Simulation summary

Compound, Symmetry, Case, Functional, Remark, Result, expt.
Dy₂Rh₁₂As₇, No. 147, -, r²SCAN, 4f moments left out, net magnetization 0.00 μ_B/atom, -
Cu₂SnSeS₂, No. 36, -, HSE06, -, calculated lowest direct bandgap 0.61 eV, -
Sc₁₁Mg₉Ni₄, No. 65, -, r²SCAN, -, formation energy per atom -0.19 eV/atom, -
Mo3Zn2N, P4132, -, r²SCAN, -, crystal elongation from the Wulff construction 1; flatness of the equilibrium crystal shape 1; average surface energy γ_avg of the Wulff particle 2.251 J/m²; energy of formation of a 5 nm nanocrystal 0.018 eV/atom; ECS sphericity 0.98, -
Ca₂Pd₂Sn, No. 15, -, r²SCAN, -, net magnetization 0.00 μ_B/atom, -
Cs2PdAs2, Cmcm, -, r²SCAN, another defect is cheaper, lowest energy change on exchanging the positions of two dissimilar atoms 2.78 eV, -
YbVO₃, No. 2, -, r²SCAN+U, -, average volume per atom 10.9 Å³ per atom, YbVO3 (Pnma): volume = 10.99 Å³/atom (diffraction)
TaNiB, No. 189, -, r²SCAN, -, shear modulus 148 GPa; Young's modulus of elasticity 379 GPa, -
MnAu₃(IO₃)₆, No. 2, -, r²SCAN, -, K_0 27 GPa, -
SnO, Cmcm, -, r²SCAN+rVV10, -, calculated density 6.20 g/cc; formation energy with respect to competing phases 238 meV/atom; cohesive energy E_c 4.38 eV/atom, SnO (P4/nmm): cohesive energy = 4.3 eV per atom (heat of atomization of crystalline solid); SnO (cubic or tetragonal): density = 6.446 g/cm³
LiTi3Rh4, R-3m, (0001) surface, r²SCAN, -, surface energy σ 1.74 J/m², -
Cs₂Au₂SnS₄, No. 70, -, r²SCAN+rVV10, -, formation energy per atom -0.84 eV/atom, -
La₄Ge₂Bi(310), No. 122, -, r²SCAN+rVV10, -, surface energy σ 1.03 J/m², -
yavapaiite-type BaGe(PO4)2, C2/m, (001) surface, r²SCAN, -, surface energy σ 0.86 J/m², -
AgIn₃As₂Te₂, No. 115, interstitial Ni atom (Niᵢ), "the study of a defect (r²SCAN+rVV10, against HSE06's band edges)", -, "defect formation energy E_f (E_F at midgap, most favorable chemical potentials) 1.56 eV; energy to form the interstitial from its elemental reservoir at a mid-gap Fermi level 1.19 eV", -
Ba₂CoO₄, No. 139, -, r²SCAN, -, K_0 91 GPa, -
CsCeS2, R-3m, -, r²SCAN, the magnetic order is undecided, highest magnetic moment on any atom 1.00 μ_B; net magnetization 0.09 T; energy advantage of parallel spin alignment over the best alternative arrangement 0.0 meV per magnetic atom, -
Sm₂CuAs₃O, No. 62, -, r²SCAN, -, shear modulus 46 GPa; Young's modulus of elasticity 118 GPa, -
LaIr(101̄1), No. 194, -, r²SCAN, -, surface energy σ 1.18 J/m², -
MgIrO₄, No. 13, -, PBEsol, -, highest magnetic moment on any atom 0.48 μ_B; net magnetization 0.00 T; absolute value of the spin polarization at E_F 0.00 %; energy advantage of parallel spin alignment over the best alternative arrangement -15 meV per magnetic atom, -
wurtzite GaN, -, -, HSE06+D3, -, net magnetization 0.00 μ_B/atom, -
alumotantite (AlTaO₄), -, neutral vacant O site (VO), r²SCAN with the RPA's correction, -, O vacancy formation energy with RPA correction 7.07 eV, -
ordered CaSn₀.₅Ge₀.₅SiO₅, No. 2, -, "a hybrid's calculation of manganese's light (HSE06 ΔSCF on r²SCAN+U's structure, scaled to measurement)", -, Mn²⁺ photoluminescence (PL) energy 2.068 eV, -
LiSc₂O₃, No. 71, -, r²SCAN, -, formation energy per atom -3.20 eV/atom, -
BaGa₂Se₂S₂, No. 66, -, HSE06, -, calculated VBM–CBM gap 3.16 eV, -
AgZn₃InS₅(011), No. 20, -, r²SCAN+rVV10, -, E_vac − E_VBM 5.91 eV, -
Ba₃Sc₂O₅Se, No. 123, -, HSE06, -, calculated VBM–CBM gap 3.44 eV, -
KC₄O₃N₂H₄Br, No. 14, -, r²SCAN, -, calculated density 2.11 g/cc; formation energy with respect to competing phases 86 meV/atom; cohesive energy E_c 4.77 eV/atom, -
NiSn(BO₃)₂, No. 148, -, r²SCAN, the magnetic order is undecided, net magnetization 0.00 μ_B/atom, -
ErCoGe, No. 62, -, r²SCAN, 4f moments left out, net magnetization 0.00 μ_B/atom, -
TaV₂C, No. 63, -, r²SCAN, -, calculated density 10.39 g/cc; formation energy with respect to competing phases 51 meV/atom; cohesive energy E_c 6.64 eV/atom; electronic DOS g(E_F) 0.36 per eV per atom, -
BaRh₃As₂(001), No. 12, -, RPBE, -, H adsorption energy (RPBE) -0.09 eV; CH₃ adsorption energy (RPBE) 0.68 eV; RPBE adsorption energy of H relative to that of CH₃ -0.78 eV, -